Calculated properties

Task: estimate the PBEsol result for SnZn3Ba2 (Pmm2).
Answer: lowest optical phonon at the zone centre (negative if imaginary) 53.23 cm⁻¹, electron-phonon coupling constant λ 0.485 and electrons' mean free path at 300 K 4.359 nm

Task: estimate the PBEsol result for Al3As2Sb (P63mc) (remark: doubtful).
Answer: mean electronic relative permittivity 10.45, mean lattice thermal conductivity at 300 K 27.38 W/(m K), lattice thermal conductivity across the c axis at 300 K 32.08 W/(m K), lattice thermal conductivity along the c axis at 300 K 17.98 W/(m K), mean lattice thermal conductivity at 300 K with a single isotope of each element 27.66 W/(m K) and long-wavelength refractive index (mean over directions) 3.232

Task: estimate the BEEF-vdW result for CoFeNbSi (F-43m) (remark: without LO-TO splitting).
Answer: highest zone-center phonon frequency 288 cm⁻¹

Task: estimate the LDA result for hexagonal ZnSe (ε_biax = +2% in the (11-20) plane, all other strains zero).
Answer: energy relative to the unstrained cell 8.430 meV/atom and mean in-plane stress, positive in tension 2.929 GPa

Task: estimate the PBEsol result for Ir5Au (P4/mmm) (remark: without LO-TO splitting).
Answer: highest zone-center phonon frequency 202 cm⁻¹

Q: What does PBEsol give for PtZrHf2S8 (C2/m) (remark: doubtful)?
A: The mean electronic relative permittivity is 10.88 and the long-wavelength refractive index (mean over directions) is 3.299.

Q: What does PBEsol give for HfScP2 (I41/amd)?
A: The volume is 17.6 Å³ per atom.

Task: estimate the PBEsol result for CrAg5 (Cmmm).
Answer: volume 16.5 Å³ per atom

Task: estimate the optB88-vdW result for ScPd6Sb (P4/mmm).
Answer: volume 16.3 Å³ per atom

Task: estimate the HSE06 result for L12 Pt3Co (biaxially strained by +3% in the (001) plane).
Answer: net magnetic moment 0.83 μB per atom
Measurements on unstrained Co0.25Pt0.75 (Pm-3m) find a saturation moment per atom of 0.61 μB.

Q: What does evGW@r2SCAN give for SrC2 (P42/mnm)?
A: The calculated smallest direct gap is 5.549 eV.

Q: What does SevenNet-0 (machine-learned potential) give for Al5As4Sb (R3m)?
A: The elastic constant C44 is 23.48 GPa, the Poisson's ratio (Hill average) is 0.307, the Vickers hardness (empirical estimate) is 4.185 GPa, the longitudinal speed of sound in a polycrystal is 5.153 km/s, the transverse speed of sound in a polycrystal is 2.722 km/s and the elastic Debye temperature is 311.1 K.

Task: estimate the AM05 result for Mg2YNi2 (I4/mmm).
Answer: density of states within about 0.2 eV of the Fermi level 0.638 states/eV per atom

Task: estimate the PBEsol result for Ni2Pt2Mn (C2/m) (remark: not the ground state).
Answer: net magnetic moment 0.98 μB per atom

Task: estimate the evGW@r2SCAN result for Na4Be4AsP3 (I4mm) (at 9 GPa).
Answer: calculated band gap 2.64 eV

Task: estimate the CHGNet 0.3.0 (machine-learned potential) result for ZnAgNi2 (Fm-3m) (at 16 gigapascals) (remark: without LO-TO splitting).
Answer: highest zone-center phonon frequency 221 cm⁻¹

Q: What does r²SCAN give for BeRb2Cs2AsP (R3m) (ε_biax = +2.25% in the (0001) plane, all other strains zero)?
A: The calculated smallest direct gap is 1.220 eV.

Task: estimate the HSE06 result for HfSiO4 (P4/nbm).
Answer: volume 9.6 Å³ per atom
When HfSiO4 (I41/amd) is measured, the volume is 10.73 Å³/atom (diffraction).

Q: What does PET-OMat-S (machine-learned potential) give for SiGe (R-3m) (biaxially strained by +2% in the (11-20) plane)?
A: The volume is 22.7 Å³ per atom.

Q: What does r²SCAN give for Y5ScN6 (C2/m)?
A: The volume is 14.1 Å³ per atom.

Task: estimate the r2SCANh result for Ga2MgSiN4 (I-42m).
Answer: calculated band gap 4.07 eV

Q: What does HSE06 give for NbAlBa2O6 (Fm-3m)?
A: The lattice constant a is 7.950 Å, the density is 6.485 g/cm³ and the mean distance to the nearest neighbour is 2.145 Å.

Q: What does r²SCAN give for ZnMg4Se2Te3 (I-4m2)?
A: The lowest optical phonon at the zone centre (negative if imaginary) is 40.69 cm⁻¹.

Task: estimate the SevenNet-l3i5 (machine-learned potential) result for Ga2AlZr (P4/mmm) (constrained to the ZrZnGa2 lattice) (remark: without LO-TO splitting).
Answer: highest zone-center phonon frequency 245 cm⁻¹